First-principles data

A freestanding sheet of NiClI (both in-plane lattice constants changed by +1.2%) was studied in HSE06 (remark: doubtful), where its magnetic moment per atom equals 0.67 Bohr magnetons per atom. As measured, unstrained CuI (F-43m) has an electron mass of 0.3 m_e (from emission band temperature shift, exciton-electron collision emission). Within rSCAN, zinc-blende CuI ((111) in-plane biaxial strain of +1%) is found to have a me* of 0.18 mₑ. Within PBE, BiIn3O6 (space group R3) is found to have a computed minimum direct band gap of 2.333 eV. Within PBEsol, rhombohedral ordered Na₀.₅Li₀.₅AsF₆ (space group R3̄m, #166) is found to have a me* of 1.06 mₑ. Within PBEsol, monoclinic CuNi₃Sn₂Bi (space group Cm, #8) ([001] axis strained uniaxially by -1%) is found to have a unit cell dimension a of 11.97 Å, a cell length b of 4.003 Å, a unit cell dimension c of 5.173 Å, a ρ_calc of 9.691 g/cm^3, an average distance from each atom to its closest neighbor of 2.514 Å and a smallest first-neighbour distance of bismuth of 2.526 Å. Within LDA, trigonal Zn₄Ta₂O₉ (space group P3̄c1, #165) ((0001) in-plane biaxial strain of -1%) is found to have an average volume per atom of 10.5 Å³ per atom. rhombohedral ZrSeTe (space group R3m, #160) (in the unit cell of MoSeTe) was studied in WC, where its computed energy gap equals 0.00 eV. Within PBEsol, BaPbTi2O6 (space group R3m) is found to have a ρ_calc of 7.130 g/cm^3, an average distance from each atom to its closest neighbor of 2.026 Å, a unit cell dimension a of 5.597 Å, a unit cell dimension c of 13.81 Å and an average nearest-neighbor distance at the 12-coordinate Pb site of 2.815 Å. Within r2SCAN, TiTaSi2 (space group Pm) (at 5 GPa) is found to have an average volume per atom of 14.6 Å³ per atom. orthorhombic Rh₅Ga₂As (space group Pbam, #55) ((100) in-plane biaxial strain of +0.5%) was studied in PBE, where its electronic DOS in a window of about ±0.4 eV centered on the Fermi energy equals 0.540 states/eV per atom. trigonal Sn₄Pb₉Si₃ (space group P3m1, #156) was studied in PBEsol, where its ρ_calc equals 7.199 g/cm^3, its average distance from each atom to its closest neighbor equals 2.772 Å, its unit cell dimension a equals 4.560 Å, its unit cell dimension c equals 31.05 Å and its average nearest-neighbor distance at the 4-coordinate Pb site equals 2.895 Å. When unstrained Se (hexagonal selenium, P3121) is measured, the band gap is 1.8 eV (quoted experimental value). Within HSE06@PBE, trigonal Se ([0001] axis strained uniaxially by +1%) is found to have a computed energy gap of 0.88 eV. tetragonal Te₃SeO₁₂ (space group P4/m, #83) (at a pressure of 10 GPa) was studied in PBEsol, where its unit cell dimension a equals 5.038 Å, its unit cell dimension c equals 7.372 Å, its ρ_calc equals 5.803 g/cm^3, its average distance from each atom to its closest neighbor equals 1.829 Å, its smallest first-neighbour distance of tellurium equals 1.842 Å and its first-shell Te bond distance (max.) equals 1.928 Å. Within PBE, tetragonal TiVO₄ (space group I4̄m2, #119) (remark: doubtful: it includes the strain energy of another functional's geometry) is found to have an E_f of -2.74 eV per atom. orthorhombic ordered AuGa₀.₅Al₁.₅ (space group Pmmm, #47) (at a pressure of 9 GPa) was studied in PW91, where its electronic DOS in a window of about ±0.2 eV centered on the Fermi energy equals 0.371 states/eV per atom. Within PBEsol, orthorhombic Pb₂TiSnO₆ (space group Pmm2, #25) (at a pressure of 8 GPa) is found to have a first-shell Sn bond distance (max.) of 2.054 Å and a (V − V0)/V0 of -5.439 %.